{"formula": "epsilon-LiV2O5", "xc": "DFT (PBEsol)", "volume [Å3/atom]": 11, "experiment": "LiV2O5 (Cmcm): volume 12.53 Å³/atom (diffraction)"}